Compound	Space group	Method	Remark	Result	measured
Zn2PCl	P3m1, No. 156	PBE+D3(BJ)	-	c44 8.31 GPa; Poisson's ratio νH in the Hill approximation 0.339	-
TaNbMo	P3m1, No. 156	MACE-MPA-0 (machine-learned potential)	-	c44 85.28 GPa; Poisson's ratio νH in the Hill approximation 0.390; polycrystalline P-wave velocity 5.085 km s⁻¹; polycrystalline transverse sound velocity 2.163 km s⁻¹; elastic Debye temperature θD 281.6 K	-
ordered InP0.5As0.5	P-4m2, No. 115	PBE	doubtful	c44 34.93 GPa; Poisson's ratio νH in the Hill approximation 0.288; Vickers hardness (empirical model) 4.004 GPa; polycrystalline P-wave velocity 4.247 km s⁻¹; polycrystalline transverse sound velocity 2.319 km s⁻¹; elastic Debye temperature θD 252.8 K	-
BaNb2P2O11	R-3m, No. 166	PET-OMat-S+D3(BJ) (machine-learned potential)	-	c44 48.88 GPa; Poisson's ratio νH in the Hill approximation 0.244; polycrystalline P-wave velocity 6.133 km s⁻¹; polycrystalline transverse sound velocity 3.570 km s⁻¹; elastic Debye temperature θD 478.0 K	-
Ca3Ag3PAs2	P-6	PET-OMat-S (machine-learned potential)	-	c44 39.51 GPa; Poisson's ratio νH in the Hill approximation 0.245; polycrystalline P-wave velocity 4.529 km s⁻¹; polycrystalline transverse sound velocity 2.632 km s⁻¹; elastic Debye temperature θD 313.6 K	-
fct CoPt	-	PET-OMat-S (machine-learned potential)	-	c44 117.9 GPa; Poisson's ratio νH in the Hill approximation 0.232; polycrystalline P-wave velocity 4.260 km s⁻¹; polycrystalline transverse sound velocity 2.516 km s⁻¹; elastic Debye temperature θD 349.0 K	-
Co4InGa	P-6m2	MACE-MPA-0 (machine-learned potential)	-	c44 20.15 GPa	-
Ca2AsCl	P3m1, No. 156	PET-MAD-S 1.6 (machine-learned potential)	-	c44 2.98 GPa	-
YSc3Sb4	R-3m, No. 166	PET-OMAD-S (machine-learned potential)	-	c44 54.66 GPa; Poisson's ratio νH in the Hill approximation 0.268; polycrystalline P-wave velocity 4.459 km s⁻¹; polycrystalline transverse sound velocity 2.509 km s⁻¹; elastic Debye temperature θD 282.6 K	-
ordered AlP0.6As0.4	R3m, No. 160	PET-OMat-S (machine-learned potential)	-	c44 38.43 GPa; Poisson's ratio νH in the Hill approximation 0.258; Vickers hardness (empirical model) 6.584 GPa; polycrystalline P-wave velocity 6.828 km s⁻¹; polycrystalline transverse sound velocity 3.902 km s⁻¹; elastic Debye temperature θD 461.4 K	-
ordered In0.4Ga0.6P	R3m, No. 160	MACE-MPA-0 (machine-learned potential)	-	c44 31.27 GPa; Poisson's ratio νH in the Hill approximation 0.291; Vickers hardness (empirical model) 5.324 GPa; polycrystalline P-wave velocity 5.304 km s⁻¹; polycrystalline transverse sound velocity 2.882 km s⁻¹; elastic Debye temperature θD 335.5 K	-
ordered Sn0.2Si0.3Ge0.5	I-4m2, No. 119	GFN1-xTB (tight binding)	-	c44 32.97 GPa; Poisson's ratio νH in the Hill approximation 0.319; Vickers hardness (empirical model) 4.482 GPa; polycrystalline P-wave velocity 4.939 km s⁻¹; polycrystalline transverse sound velocity 2.545 km s⁻¹; elastic Debye temperature θD 290.9 K	-
Sr2HfPbO6	P4/mmm, No. 123	MACE-MPA-0 (machine-learned potential)	-	c44 64.88 GPa	-
ScAl2Sb3	P-6m2	PET-OMAD-S (machine-learned potential)	-	c44 26.53 GPa	-
In2AlP3	I-4m2	GFN1-xTB (tight binding)	-	c44 35.60 GPa; Poisson's ratio νH in the Hill approximation 0.325; Vickers hardness (empirical model) 4.204 GPa; polycrystalline P-wave velocity 5.218 km s⁻¹; polycrystalline transverse sound velocity 2.659 km s⁻¹; elastic Debye temperature θD 305.1 K	-
YGaN2	P3m1, No. 156	MACE-MPA-0 (machine-learned potential)	-	c44 41.47 GPa; Poisson's ratio νH in the Hill approximation 0.337; polycrystalline P-wave velocity 5.324 km s⁻¹; polycrystalline transverse sound velocity 2.643 km s⁻¹; elastic Debye temperature θD 355.4 K	-
Hf2Co12P7	P-6, No. 174	SevenNet-0 (machine-learned potential)	-	c44 68.16 GPa; Poisson's ratio νH in the Hill approximation 0.378; polycrystalline P-wave velocity 5.836 km s⁻¹; polycrystalline transverse sound velocity 2.584 km s⁻¹; elastic Debye temperature θD 383.7 K	-
rhodium (Rh)	Fm-3m, No. 225	LDA	-	c44 223.2 GPa; Poisson's ratio νH in the Hill approximation 0.258; polycrystalline P-wave velocity 6.612 km s⁻¹; polycrystalline transverse sound velocity 3.778 km s⁻¹; elastic Debye temperature θD 528.1 K	C44 184.1 GPa (single crystal, 300 K), Poisson's ratio 0.26 (fcc, 298 K, annealed), longitudinal speed of sound 6190 m/s, transverse speed of sound 3470 m/s, Debye temperature 480 K (0 K)
CaZrB4C4	P4/m	MACE-MPA-0 (machine-learned potential)	-	c44 57.23 GPa	-
SnSi5	P3m1, No. 156	PBEsol	-	c44 43.68 GPa; Poisson's ratio νH in the Hill approximation 0.256; Vickers hardness (empirical model) 6.967 GPa; polycrystalline P-wave velocity 6.593 km s⁻¹; polycrystalline transverse sound velocity 3.778 km s⁻¹; elastic Debye temperature θD 444.7 K	-
Ba2SnZrO6	P4/mmm, No. 123	MACE-MPA-0 (machine-learned potential)	-	c44 79.18 GPa	-
Mg2CuZnO4	P4mm, No. 99	MACE-MPA-0 (machine-learned potential)	-	c44 85.80 GPa; Poisson's ratio νH in the Hill approximation 0.324; polycrystalline P-wave velocity 6.933 km s⁻¹; polycrystalline transverse sound velocity 3.537 km s⁻¹; elastic Debye temperature θD 550.9 K	-
LiInSe2	P3m1	MACE-MPA-0 (machine-learned potential)	-	c44 8.96 GPa; Poisson's ratio νH in the Hill approximation 0.320; polycrystalline P-wave velocity 3.250 km s⁻¹; polycrystalline transverse sound velocity 1.672 km s⁻¹; elastic Debye temperature θD 185.4 K	LiInSe2 (Pna21): Debye temperature 265 K (calorimetric, adiabatic microcalorimetry from 2 K)
Al4NPAs2	R3m, No. 160	GFN1-xTB (tight binding)	-	c44 21.71 GPa	-
Mg5S3SeTe	R3m, No. 160	PET-OMat-S (machine-learned potential)	-	c44 14.70 GPa	-
Au2GaSn2Sb	P-4m2, No. 115	MACE-MPA-0 (machine-learned potential)	-	c44 0.65 GPa	-
In2AlSb2As	P3m1, No. 156	PBEsol	-	c44 21.19 GPa	-
ZrPtGe	F-43m, No. 216	PW91	-	c44 72.05 GPa; Poisson's ratio νH in the Hill approximation 0.321; polycrystalline P-wave velocity 4.730 km s⁻¹; polycrystalline transverse sound velocity 2.429 km s⁻¹; elastic Debye temperature θD 298.3 K	-
Nb2SeS	P-6m2	PET-MAD-S 1.6 (machine-learned potential)	-	c44 148.3 GPa; Poisson's ratio νH in the Hill approximation 0.256; polycrystalline P-wave velocity 5.923 km s⁻¹; polycrystalline transverse sound velocity 3.393 km s⁻¹; elastic Debye temperature θD 440.0 K	-
ordered GaP0.5As0.5	P3m1, No. 156	GFN1-xTB (tight binding)	-	c44 29.85 GPa; Poisson's ratio νH in the Hill approximation 0.272; Vickers hardness (empirical model) 5.092 GPa; polycrystalline P-wave velocity 4.956 km s⁻¹; polycrystalline transverse sound velocity 2.772 km s⁻¹; elastic Debye temperature θD 322.1 K	-
Ru2CoPdSi8	R3m, No. 160	MACE-MPA-0 (machine-learned potential)	-	c44 29.28 GPa	-
copper (Cu)	Fm-3m, No. 225	PBE	-	c44 81.59 GPa	C44 75.4 GPa (single crystal, 298 K, adiabatic)